Simulation summary

| Crystal | Space group | System | Theory | Remark | Result | observed |
|---|---|---|---|---|---|---|
| Mg-Rh-Ni compound Mg4Rh3Ni | R-3m | - | PET-OMat-S (machine-learned potential) | - | ΔHf -0.39 eV/atom | - |
| ZnCdAl2I8 (zinc cadmium aluminum iodide) | P1 | - | optB88-vdW | doubtful | directional harmonic mean hole mass ⟨1/mh*⟩⁻¹ 3.267 m_e | - |
| ScTiO (scandium titanium oxide) | P4/nmm | - | LAK | - | density of states within about 0.2 eV of the Fermi energy 0.740 states/eV per atom | - |
| MnCo2Sn | Fm-3m | -3% uniaxial strain along [110] | SevenNet-l3i5 (machine-learned potential) | - | atomic volume 13.4 Å^3/atom | unstrained MnCo2Sn (Fm-3m): volume 13.57 Å³/atom (diffraction) |
| NaHSe | P21/m | - | DFT (LDA) | - | atomic volume 17.6 Å^3/atom | - |
| ordered Cd0.25Hg0.75O | Pm | (010)-plane biaxial strain: -2% | r2SCAN+D3(BJ) | - | frequency of the lowest Γ-point optical mode (negative values denote imaginary frequencies) -81.58 1/cm | - |
| CdHgZnSe3 (cadmium mercury zinc selenide) | Cc | - | vdW-DF-C09 | doubtful: the gap is so narrow that the bands may be inverted | average electron effective mass 0.03 m_e | - |
| YPSe4 | P-1 | - | MACE-MPA-0+D3(BJ) (machine-learned potential) | without LO-TO splitting | highest phonon wavenumber at q = 0 (without LO–TO splitting) 428 1/cm | - |
| Ca-Mg-In-Zn compound Ca2MgIn3Zn6 | I4mm | - | DFT (r2SCAN) | doubtful: the cell and its end members may not have kept one structure | formation energy referenced to the P4/mmm phases of CaMg2Zn3 and CaIn2Zn3 2.789 meV per atom | - |
| Na2LiSbS4 | P-42m | - | hybrid DFT (HSE06) | - | average electron effective mass 0.69 m_e | - |
| HfZrSn2S8 | I-4m2 | - | hybrid DFT (HSE06) | - | calculated lowest direct bandgap 2.097 eV; directional harmonic mean hole mass ⟨1/mh*⟩⁻¹ 0.645 m_e | - |
| SrAc2S2H4 | I4/mmm | - | SevenNet-0 (machine-learned potential) | - | frequency of the lowest Γ-point optical mode (negative values denote imaginary frequencies) 59.92 1/cm | - |
| La-Y-Ga-Al compound LaYGa2Al2 | P-3m1 | - | PET-OMat-S (machine-learned potential) | without LO-TO splitting | highest phonon wavenumber at q = 0 (without LO–TO splitting) 330 1/cm | - |
| cinnabar (HgS) | P3221 | -0.8% biaxial strain in the (11-20) plane | SCAN0 | - | calculated lowest direct bandgap 3.151 eV | unstrained HgS (cinnabar (alpha), P3121): band gap 2.1 eV (direct) |
| Al5N2PAs2 | Cm | - | HISS+SOC | - | calculated lowest direct bandgap 1.732 eV; directional harmonic mean hole mass ⟨1/mh*⟩⁻¹ 0.431 m_e | - |
| CdHgZn2Se4 | P3m1 | at 6 GPa | DFT (PBEsol) | without LO-TO splitting | highest phonon wavenumber at q = 0 (without LO–TO splitting) 255 1/cm | - |